Simulation summary

DFT-LDA run on Fe4Ni (space group Fmmm), -1.5% biaxial strain in the (001) plane finished: magnetic moment = 1.66 μB/atom [experiment: unstrained Fe0.8Ni0.2 (alloy): saturation moment per atom 2.22 μB]
AM05 run on Mn6ZnGeC2 (space group P4/mmm), +0.5% uniaxial strain along [001] finished: magnetic moment = 0.77 μB/atom
DFT (PBEsol) run on FeCo2 (space group P-6m2), biaxial ε∥ = +2.4%, (0001) plane (remark: doubtful) finished: magnetic moment = 1.79 μB/atom
WC run on Co5NiGe3Si3 (space group Imm2) finished: magnetic moment = 0.18 μB/atom
DFT (PBE) run on VNbS4 (space group Cmmm), (001) plane strained biaxially by +3%, remaining dimensions unchanged finished: magnetic moment = 0.24 μB/atom
DFT (PBEsol) run on NaMnP (space group P4/nmm), -1% biaxial strain in the (100) plane finished: magnetic moment = 0.42 μB/atom
r2SCAN meta-GGA run on Na4FeO3 (space group Cc), +2% [001] uniaxial strain finished: magnetic moment = 0.50 μB/atom
DFT-LDA run on Ag3CuCo2Sn2 (space group Pm), on the lattice of Ag3CuPd2Sn2 finished: magnetic moment = 0.16 μB/atom
r2SCAN meta-GGA run on Fe2ReO6 (space group P4_2/mnm) finished: magnetic moment = 0.00 μB/atom
PW91 run on PtCoNi6 (space group P4/mmm) finished: magnetic moment = 0.72 μB/atom
r2SCAN meta-GGA run on HfVO4 (space group Cmmm), +0.75% [001] uniaxial strain finished: magnetic moment = 0.17 μB/atom
DFT (PBE) run on alpha-manganese sulphate, (100) plane strained biaxially by +1.5%, remaining dimensions unchanged finished: magnetic moment = 0.83 μB/atom
DFT-LDA run on MoVN2 (space group P4/mmm) (remark: doubtful) finished: magnetic moment = 0.00 μB/atom
DFT-LDA run on rutile chromium(IV) oxide (remark: not the ground state) finished: magnetic moment = 0.00 μB/atom [experiment: saturation moment per atom 0.667 μB (rutile)]
TPSS run on InMnO3 (space group P6_3/mmc), biaxial ε∥ = -1.6%, (0001) plane (remark: not the ground state) finished: magnetic moment = 0.74 μB/atom
DFT (PBEsol) run on FePtNi6 (space group P4/mmm) finished: magnetic moment = 0.86 μB/atom
DFT-LDA run on SrCaZrCrO6 (space group Pmmm) finished: magnetic moment = 0.20 μB/atom
PBE+U run on Ag2V3BiO8 (space group P2/c) finished: magnetic moment = 0.14 μB/atom
r2SCAN meta-GGA run on Rb2KVF6 (space group Fm-3m) finished: magnetic moment = 0.20 μB/atom
DFT (PBEsol) run on EuCd (space group R-3m), fixed CaCd cell finished: magnetic moment = 3.78 μB/atom
DFT-LDA run on Mn5FeSn2 (space group Amm2) finished: magnetic moment = 1.48 μB/atom
DFT (PBE) run on La2Co3 (space group Cmce), +3% uniaxial strain along [100], other dimensions held finished: magnetic moment = 0.40 μB/atom
PW91 run on CoAg (space group Cmmm), fixed CoCu cell finished: magnetic moment = 0.72 μB/atom
DFT (PBE) run on iron(III) chloride (space group Pm-3m) finished: magnetic moment = 0.00 μB/atom
r2SCAN meta-GGA run on Mn2SeTe (space group P2/m), -1.5% [001] uniaxial strain finished: magnetic moment = 0.00 μB/atom
SCAN run on MnCoAgGe (space group F-43m) finished: magnetic moment = 1.46 μB/atom
PBE+U run on Sr3CrFeO6 (space group R-3c) finished: magnetic moment = 0.18 μB/atom
PBEsol0 run on cubic perovskite thallium manganese trifluoride, fixed KMnF3 cell finished: magnetic moment = 1.00 μB/atom
r2SCAN meta-GGA run on HoAuSn (space group F-43m), biaxial ε∥ = +3%, (001) plane finished: magnetic moment = 1.24 μB/atom
DFT (PBEsol) run on EuZn2Ge2 (space group P4/nmm), (110) plane strained biaxially by +4.5%, remaining dimensions unchanged finished: magnetic moment = 1.38 μB/atom [experiment: unstrained EuZn2Ge2 (I4/mmm): saturation moment per atom 1.32 μB (powder, in a saturating field, 2 K, magnetization at 5.5 T)]
PBE+U run on TlCoRhF6 (space group P4_2nm) finished: magnetic moment = 0.33 μB/atom
DFT (PBE) run on RuWO5 (space group I4mm), +0.75% [100]/[001] shear strain finished: magnetic moment = 0.00 μB/atom